Computed values

## triclinic Ti2Zr2Se5Te3 in P1, As_Te (site 2 of 3), 1 out of 9
r²SCAN+D3(BJ) results
N(E) within ~0.4 eV of E_F: 0.244 states/eV per atom

## orthorhombic Cu8Pd3NiSi4 in Immm
r2SCAN results
remark: doubtful: the cell and its end members may not have kept one structure
NiCu2Si–PdCu2Si mixing energy (I4/mmm endmembers as reference): 3.286 meV/atom

## tetragonal W2V2TaSi10 in I4/mmm
PET-MAD-S 1.6 (machine-learned potential) results
bulk modulus B: 188 GPa

## orthorhombic SnCdPbTe3 in Imm2, (010) face, 9.4-Å-thick slab
LDA results
remark: doubtful: it includes the strain energy of another functional's geometry
surface energy σ: 0.31 J/m^2

## orthorhombic InCuCo in Cmcm
N12 results
N(E) within ~0.4 eV of E_F: 0.759 states/eV per atom
highest spin magnetic moment among all atomic sites: 1.135 Bohr magnetons

## Pd3AgTe in P21/m, (010) surface, 7.1 Å film
HSE06 results
computed band gap: 0.00 eV

## hexagonal Hf5Ge3N in P63/mcm, neutral C_i, 36-atom supercell, referenced to the pure elements
HSE06 results
remark: doubtful: it includes the strain energy of another functional's geometry
E_f: 2.02 eV

## In2Te5(II) in C2/c, atomically thin sheet, 1L
rVV10 results
computed E_g (direct): 1.210 eV

## monoclinic PbY2Te4 in C2/m, (001) face, 20.4-Å-thick slab
LDA results
ionization energy: 5.57 eV

## trigonal MoTa3N2 in P3m1, C_N (next to 6 Ta), 1 out of 8
r²SCAN+SOC results
N(E) within ~0.4 eV of E_F: 0.485 states/eV per atom

## triclinic Au7Pd4 in P-1, (100) face, 9.6-Å-thick slab
r2SCAN results
average nearest-neighbor distance ⟨d_NN⟩: 2.767 Å
film thickness (nucleus to nucleus): 8.829 Å
minimum nearest-neighbour distance: 2.690 Å

## orthorhombic Tl3ClBr2 in Immm, (001) face, 13.7-Å-thick slab
PBEsol results
electron affinity (EA): 2.98 eV

## monoclinic BiTl5Te4 in C2/m
HISS results
computed E_g (direct): 0.933 eV
reciprocal of the direction-averaged inverse hole effective mass: 0.250 m₀

## orthorhombic EuH2 in Pnma, (010) face, 5.4-Å-thick slab
PBEsol+U+SOC results
remark: doubtful: it includes the strain energy of another functional's geometry
surface energy σ: 0.71 J/m^2

## monoclinic Mn2Na3SbO6 in C2/m, neutral V_Sb, 48-atom supercell, referenced to the pure elements
r²SCAN+rVV10 results
E_f: 2.37 eV

## rhombohedral SnGe3 in R-3m
LDA results
N(E) within ~0.4 eV of E_F: 0.088 states/eV per atom

## monoclinic GaAl3Ca4O10 in Cm
N12 results
remark: doubtful
reciprocal of the direction-averaged inverse hole effective mass: 1.349 m₀

## orthorhombic HgBeS2 in Pmn21, (010) face, 15.3-Å-thick slab
HISS results
computed band gap: 2.53 eV

## tetragonal Al2SiSe in I-42d
PBEsol results
formation energy: -0.26 eV per atom

## cubic Ni4RhSc in F-43m
r2SCAN results
N(E) within ~0.4 eV of E_F: 1.166 states/eV per atom
electron spin polarization in an energy window around E_F: -58.45 %
highest spin magnetic moment among all atomic sites: 0.618 Bohr magnetons

## hexagonal Zn3Pd5Sr4 in P-6m2, Mg_Zn (site 2 of 2), 1 out of 9
HSE06 results
N(E) within ~0.4 eV of E_F: 0.316 states/eV per atom

## ilmenite-type ZnSnO3 in R-3, Co substituting for Zn, 12.5% Co
SCAN0 results
computed largest energy gap near the Fermi level: 3.953 eV
computed highest occupied to lowest unoccupied eigenvalue gap: 3.953 eV
M_tot per cell: 3 Bohr magnetons
highest spin magnetic moment among all atomic sites: 2.786 Bohr magnetons
experiment: undoped ZnSnO3 (R-3): optical gap = 3.7 eV (at an unstated temperature, by optical absorption)

## LaPt4Zn2Al in R-3m
PBEsol results
softest optical mode frequency at q = 0 (negative if unstable): 57.27 cm⁻¹

## rhombohedral Ba2PI in R-3m
r2SCAN results
lattice constant a: 4.757 Å
length of lattice vector c: 24.98 Å
experiment: a = 4.68, c = 24.69 Å (anti-α-NaFeO2 type)